Computed values

linear response in r²SCAN gives AlB2-type magnesium diboride (spin-orbit: if heavy) an electron-phonon coupling strength of 0.67. As measured, MgB2 (P6/mmm) has an electron–phonon coupling constant of 0.9 (by McMillan's formula, from measured Tc and average phonon energy, mu* = 0.1 assumed). r2SCAN predicts that Co3Mn2VGe2P in Amm2 has a shear modulus G of 78 GPa and a Young's modulus E of 201 GPa. r2SCAN predicts that RhO2 in P42/mnm has an E_form of -0.97 eV atom⁻¹. Experiment gives it a formation enthalpy of -245 kJ/mol, or -0.846 eV per atom (extrapolated from measurements at 850 to 1,050 K, at 298 K, from a solid-state electrochemical cell's emf). G0W0 from r²SCAN, before the exciton predicts that KBaHfNbO6 in F-43m has a one-shot GW bandgap before subtracting the exciton binding energy of 4.22 eV. r²SCAN+D4 gives Sc2GeSe4 in R-3m a B0 of 36 GPa. r2SCAN gives Al2Ba3Sb4 in Fdd2 a V/N of 34.4 Å3/atom. r2SCAN gives a (0001)-oriented Re2TaTi surface in R-3m an E_vac − EF of 4.01 eV. AMSET without the carriers' screening of phonons (r²SCAN's bands fitted to HSE06's, with spin-orbit coupling) predicts that MgSb2 in I4122 (temperature: 900, bands: hse06, carriers: electrons, doping: 19) has an AMSET thermopower at n = 10¹⁹ cm⁻³ and T = 900 K of -442 uV/K, an AMSET-calculated power factor (PF) at 900 K, maximised over electron concentration of 64.5 μW/(cm K²), a (S²σ)_max along the best-performing axis (n-type, T = 900 K, AMSET) of 79.9 μW/(cm K²), an n-type power factor anisotropy at 900 K (AMSET, best-axis peak over worst-axis value at the same doping) of 2.4 and a peak dimensionless figure of merit for electron carriers at 900 K with an assumed phonon thermal conductivity κph of 2.08. r²SCAN+rVV10, for the best-conducting or the mean polarisation gives Bi8Ba7O24 in R32 a lowest plasmon energy ħω_p (highest-conductivity or averaged polarization) of 1.74 eV. r2SCAN gives HgSi18C18 in P-3m1 an E_form of -0.23 eV atom⁻¹. PBEsol+DMFT at 600 K with U = 9 eV and no U on the anions, paramagnetic, at long wavelengths gives ferrous oxide in I-4m2 (u: 9.0, double counting: following, bands: pbesol, kelvin: 600, wavelength: 633) a static electronic refractive index (DFT+DMFT) of 1.99. Measurements on FeO (wüstite, Fm-3m) find a refractive index of 2.32 (at 589 nm). r2SCAN gives rhombohedral aluminum trifluoride (temperature: 300) a lattice contribution to the thermal conductivity at 300 K, maximized over direction (Boltzmann equation, r2SCAN functional) of 25.55 W/m-K, a Tr(κL)/3 of the isotopically pure material at 300 K (BTE, r2SCAN functional) of 20.67 W/m-K, a proportion of heat-carrying phonon scattering due to four-phonon interactions in an r2SCAN BTE calculation at 300 K of 7.0 %, a Λ at κ_cum/κL = 0.5 (r2SCAN phonon BTE, 300 K) of 12.6 nm, an a-axis lattice thermal conductivity at 300 K (r2SCAN, phonon BTE) of 18.24 W/m-K and a lattice contribution to the thermal conductivity along b at 300 K (Boltzmann transport, r2SCAN meta-GGA) of 18.24 W/m-K. Experiment gives AlF3 (phase not stated) a thermal conductivity of 0.31 W/(m K) (cross-plane, 0.194-0.544 um film on sapphire). PBEsol gives a (10-10)-oriented Nb4CN3 surface in P3m1 a surface energy σ of 2.19 J/m². PBEsol, with the gap widened to HSE06's gives aluminum orthovanadate in Cmcm (carriers: holes) a high-frequency dielectric constant with the band gap corrected to the HSE06 value of 3.6 and an ε_static (Eg widened to the HSE06 value) of 8.7. HSE06 predicts that TaAgCs2Te4 in P-1 has a computed bandgap energy of 1.89 eV. r2SCAN gives VSrO3 in C2221 a max. atomic moment of 0.80 μB, a net magnetization of 0.19 T, an absolute value of the spin polarization at EF of 98 % and an energy gain of the FM state over the most stable alternative spin configuration of 32 meV per magnetic atom. DD-r²SCANH gives Ca2MgC3O9 in P212121 a lowest direct band-to-band transition energy minus band gap in DD-r2SCANH of 0.01 eV. r2SCAN gives Mn2TiSi in Fm-3m a shear modulus G of 105 GPa and a Young's modulus E of 272 GPa. r2SCAN gives ReAlO4 in I-4m2 a B0 of 207 GPa. r²SCAN+rVV10 gives ZnCdHg2Te4 in I-42m (temperature: 300) a lattice thermal conductivity along [001] at 300 K obtained by solving the BTE with r2SCAN force constants of 0.72 W/m-K. r2SCAN predicts that Cs6O in I4/mmm has a transparency bandwidth above the lowest plasmon energy of 9.51 eV, a hyperbolic window width ΔE of 0.00 eV, a C* of 52, a lightness index L* of 56, a CIELAB a* of 8 and a b* (yellowness/blueness) of 51. r²SCAN+rVV10 gives a (100)-oriented OsTaAs surface in Pnma a surface energy σ of 1.61 J/m². r²SCAN with the gap of HSE06, with independent particles predicts that Ga2MgN2 in R-3m (gap: HSE06, wavelength: 225, period: 100, width: 30, height: 150) has an index of refraction of the film at 225 nm of 3.07 and a film extinction coefficient at 225 nm of 1.03. r2SCAN predicts that RuPtAl2 in P4/mmm has a shear modulus G of 124 GPa and a Young's modulus E of 313 GPa.